Task: estimate the DFT (PBE) result for indium replacing zinc (site 3 of 3) in CdZn<sub>5</sub> (P-6m2) (site fraction 1/20).
Answer: DOS within ~0.4 eV of E<sub>F</sub> 0.321 states/eV per atom

Q: What does DFT (PBEsol) give for a neutral vacant barium site in BaSrSi<sub>4</sub> (P2/m) (24-atom simulation cell)?
A: The DOS within ~0.4 eV of E<sub>F</sub> is 0.354 states/eV per atom.

When Co0.5Pd0.5 (alloy, Fm-3m) is measured, the ordered moment is 1.97 μB (for Co, magnetic diffuse neutron scattering).
Task: estimate the revPBE result for CoPd (P4/mmm).
Answer: DOS within ~0.4 eV of E<sub>F</sub> 1.294 states/eV per atom, spin polarization near the Fermi level -78.20 %, maximum local spin moment 2.043 μB and enthalpy of mixing ΔH<sub>mix</sub> with respect to pure Fm-3m palladium and Fm-3m cobalt 56.08 meV per atom

Q: What does optB88-vdW give for Au<sub>2</sub>P<sub>3</sub>TeI<sub>2</sub> (Pm)?
A: The DOS within ~0.4 eV of E<sub>F</sub> is 0.564 states/eV per atom.

Q: What does DFT (PBEsol) give for N substituting for O (next to 2 Ta) in Pb2ZrTaO6 (P4/mmm) (4.17% N)?
A: The DOS within ~0.4 eV of E<sub>F</sub> is 0.335 states/eV per atom.

Q: What does DFT (PBE) give for Sb substituting for S (next to 2 Mo and 1 Re) in MoReS2Te2 (Imm2) (25% Sb)?
A: The DOS within ~0.4 eV of E<sub>F</sub> is 0.510 states/eV per atom.

Q: What does MS2 give for Ba<sub>2</sub>TiTaO<sub>6</sub> (P4/mmm)?
A: The DOS within ~0.4 eV of E<sub>F</sub> is 0.228 states/eV per atom.

Q: What does WC give for P substituting for As in Cu2As (P4/nmm) (25% P)?
A: The DOS within ~0.4 eV of E<sub>F</sub> is 0.322 states/eV per atom.

Task: estimate the DFT (PBEsol) result for RhPt (R-3m).
Answer: DOS within ~0.4 eV of E<sub>F</sub> 1.549 states/eV per atom

Q: What does DFT (PBEsol) give for Ti substituting for Nb (site 1 of 2) in Ta3Nb2VC3 (P3m1) (1 in 8)?
A: The DOS within ~0.4 eV of E<sub>F</sub> is 0.454 states/eV per atom.

Q: What does DFT (PBEsol) give for oxygen replacing nitrogen (site 2 of 3) in Ti<sub>3</sub>NbCN<sub>3</sub> (R3m) (x_O = 16.7%)?
A: The DOS within ~0.4 eV of E<sub>F</sub> is 0.460 states/eV per atom.

Task: estimate the r2SCAN meta-GGA result for vanadium replacing tantalum (6-fold site) in Ta<sub>2</sub>NbN<sub>3</sub> (P-62c) (x_V = 25%).
Answer: DOS within ~0.4 eV of E<sub>F</sub> 0.146 states/eV per atom